First-principles data

According to r2SCAN, rhombohedral Y$_8$Sb$_3$Te$_4$S (space group R$\bar{3}$m) has a density of states within about 0.4 eV of the Fermi level of 0.411 states/eV per atom.
At the MACE-MPA-0 (machine-learned potential) level, rhombohedral Al$_2$In$_2$BAs$_5$ (space group R3m) shows a bulk modulus of 65 GPa.
According to r2SCAN, Sn$_\text{Cu}$ (site 2 of 2) in famatinite (Cu$_3$SbS$_4$) (1 in every 12 substituted) has a substitution energy of 1.3 eV.
At the HSE06 level, Sc substituting for Y in Y2Zn2In (space group P4/mbm) (1 in 12) shows a density of states within about 0.4 eV of the Fermi level of 0.536 states/eV per atom.
According to r2SCAN, Pd2B (space group Pnnm) has a density of states within about 0.2 eV of the Fermi level of 0.264 states/eV per atom.
At the HSE06 level, LaScVAsO8 (space group I-4m2) shows a theoretical band gap of 4.9 eV.
According to r2SCAN+D3(BJ), V$_\text{In}^{0}$ (next to 4 P) in orthorhombic Ga$_3$In$_3$P$_4$As$_2$ (space group Pmm2) (24-atom supercell, referenced to the pure elements) has a defect formation energy of 4.7 eV.
According to r2SCAN, the (010) surface of orthorhombic Cu$_3$AsTe$_4$ (space group Pmn2$_1$) (14.3 Å thick layer) has a density of states within about 0.2 eV of the Fermi level of 0.506 states/eV per atom.
According to HSE06, V$_\text{F}^{0}$ (site 5 of 6) in triclinic K$_2$AsHF$_6$ (space group P1) (30-atom supercell) (remark: doubtful) has a largest spin moment on one atom of 0.207 μB.
According to PBEsol, the (110) surface of Hf3Zr2C2N3 (space group I4mm) (9.1 Å film) has a work function of 2.7 eV.
At the rVV10 level, trigonal MoW$_3$S$_7$Te (space group P3m1) shows a lattice constant a of 3.258 Å and a lattice constant c of 25.39 Å.
At the r2SCAN level, a neutral Kr interstitial in Zr2S (space group P63/mmc) (24-atom cell) shows a density of states within about 0.4 eV of the Fermi level of 0.542 states/eV per atom.
According to PBEsol, Sb$_\text{Ge}$ in triclinic Pt$_3$La$_3$Ge (space group P$\bar{1}$) (1 in every 4 substituted) has a substitution energy of 0.0 eV.
According to r2SCAN+rVV10, Fe substituting for Ir (next to 6 Ir, 2 Ru and 5 Si) in RuIr3Si2 (space group Pmc21) (1 in 12) (remark: doubtful: it includes the strain energy of another functional's geometry) has a substitution energy of 0.5 eV.
According to PBEsol, V$_\text{Al}^{0}$ (site 4 of 4) in monoclinic Al$_8$Ni$_3$ (space group C2/m) (33-atom supercell) has a density of states within about 0.4 eV of the Fermi level of 0.476 states/eV per atom.
At the optB88-vdW level, P$_\text{i}^{0}$ in orthorhombic Pd$_5$PtSr$_4$P$_6$ (space group Immm) (32-atom supercell) shows a density of states within about 0.4 eV of the Fermi level of 0.343 states/eV per atom.
At the PET-OMat-S (machine-learned potential) level, Fe$_\text{Ir}$ (13-fold site) in tetragonal Ir$_6$Ti$_2$B (space group P4/mmm) (1 in every 24 substituted) shows a substitution energy of 0.6 eV.
At the rVV10 level, monoclinic arsenic monosulfide (space group C2/m) shows a volume of 24 Å³ per atom. Measurements on AsS (P21/c) find a volume of 24.95 Å³/atom (293 K, diffraction).
According to MACE-MPA-0+D3(BJ) (machine-learned potential), Cs2MgBr3Cl (space group Immm) has a bulk modulus of 19 GPa.
At the r2SCAN+SOC level, the (100) surface of tetragonal Bi$_2$AuSr (space group P4/nmm) (4.7 Å thick layer) shows a work function of 3.8 eV.
At the r2SCAN level, the (101) surface of NbIr (space group P4/mmm) (9.1 Å film) (remark: doubtful: the cells may differ in a second way, such as a distortion that only some of them made, so their differences needn't come from the stated change) shows a work function of 4.6 eV.
At the r2SCAN+SOC level, the (110) surface of tetragonal Al$_3$Sc$_2$La (space group P4/mmm) (9.8 Å thick layer) shows a density of states within about 0.2 eV of the Fermi level of 0.508 states/eV per atom.
At the TM level, the (010) surface of orthorhombic CoPTe (space group Pca2$_1$) (17.4 Å thick layer) (remark: doubtful: it includes the strain energy of another functional's geometry) shows a surface energy of 1.0 J/m².
At the optB88-vdW level, a neutral Ta vacancy in Ta2Nb2Mn (space group I4/mmm) (25-atom cell) shows a density of states within about 0.4 eV of the Fermi level of 1.030 states/eV per atom.